{"formula": "Ge₃O₄", "sg": "Pbam, no. 55", "xc": "HSE06", "theoretical band gap [eV]": 2.34}
{"formula": "AgTiB", "sg": "Cmcm, no. 63", "case": "+2.4% biaxial strain in the (100) plane", "xc": "MACE-MPA-0 (machine-learned potential)", "lowest optical phonon at the zone centre (negative if imaginary) [cm⁻¹]": 101.1}
{"formula": "Sn₂CuAu₂Ni", "sg": "Immm, no. 71", "case": "+0.75% uniaxial strain along [001]", "xc": "WC", "density of states within about 0.2 eV of the Fermi level [states/eV per atom]": 0.435}
{"formula": "ReSi", "sg": "P2₁3, no. 198", "xc": "PET-OMat-S (machine-learned potential)", "volume [Å³/atom]": 13.9, "experimental value": "volume = 13.61 Å³/atom (diffraction)"}